Task: estimate the CHGNet 0.3.0 (machine-learned potential) result for CsCl-type AlNi.
Answer: V/N 12 Å3/atom
When it is measured, the volume is 11.96 Å³/atom (diffraction).

Task: estimate the DFT (PBE) result for V2CN (space group P-3m1) (spins alternating (10-10) planes).
Answer: net magnetic moment μ 0.0 μ_B/atom

Task: estimate the AM05 result for fcc Ir (space group Fm-3m).
Answer: V/N 14 Å3/atom
As measured, it has a volume of 14.15 Å³/atom (diffraction).

Q: What does PET-OMat-S+D3(BJ) (machine-learned potential) give for HfSi5N8 (space group I-4)?
A: The V/N is 10 Å3/atom.

Q: What does DFT (PBEsol) give for GeAs2S2Te2 (space group Cm) (at 4 GPa)?
A: The V/N is 23 Å3/atom.

Q: What does PBE+D3(BJ) give for 2H-tungsten diselenide?
A: The softest optical mode frequency at q = 0 (negative if unstable) is 26.56 cm⁻¹ and the direction-averaged optical dielectric constant is 13.09.

Task: estimate the GFN1-xTB (tight binding) result for ordered NiGe0.125Si0.875 (space group Pm) (+1.5% uniaxial strain along [100]) (remark: doubtful: it relaxed to a cell whose proportions differ from the given one's by over 8%).
Answer: V/N 14 Å3/atom

Task: estimate the DFT (PBE) result for zirconium germanate (space group I-4m2) (at 4 GPa).
Answer: directional harmonic mean hole mass ⟨1/mh*⟩⁻¹ 4.822 m_e

Q: What does DFT-LDA give for Li3N (space group P6/mmm)?
A: The V/N is 11 Å3/atom.
Experimentally, it has a volume of 11.36 Å³/atom (diffraction).

Task: estimate the DFT (r2SCAN) result for Zn3InAlO6 (space group R3m) (-1% uniaxial strain along [0001]).
Answer: strain energy 0.822 meV atom⁻¹ and tension-positive uniaxial stress -2.191 GPa

Task: estimate the PBE+rVV10L result for Ru3Co (space group Imm2) (+1.5% uniaxial strain along [010]).
Answer: average DOS within approximately ±0.2 eV of the Fermi level 1.094 states/eV per atom, mean Fermi speed 3.836 10⁵ m/s, spin polarization near EF 3.85 %, max. atomic spin moment ms 0.664 Bohr magnetons, strain energy 4.193 meV atom⁻¹ and tension-positive uniaxial stress 7.067 GPa

Task: estimate the HSE06@PBE result for barium disulfide (space group C2/c) (+2% biaxial strain in the (001) plane).
Answer: theoretical electronic band gap 2.7 eV
In the lab, BaS2 (C2/c) shows a band gap of 2.72 eV (nanostructure, diffuse reflectance).

Task: estimate the DFT (PBEsol) result for ZrNbTa2Si4 (space group Pmmm).
Answer: V/N 16 Å3/atom

Task: estimate the SCAN result for ordered Sc0.5In0.25Al0.25N (space group R-3m) (+2% uniaxial strain along [0001]).
Answer: theoretical lowest direct bandgap 2.436 eV

Task: estimate the HSE06@PBE result for calcium oxide (at 8 GPa).
Answer: theoretical electronic band gap 5.6 eV
Measurements on CaO (Fm-3m) at ambient pressure find a band gap of 7.0 eV.

Q: What does rSCAN give for Ag2ReMoO6 (space group R-3) (remark: doubtful: it includes the strain energy of another functional's geometry)?
A: The E_form is -1.4 eV per atom.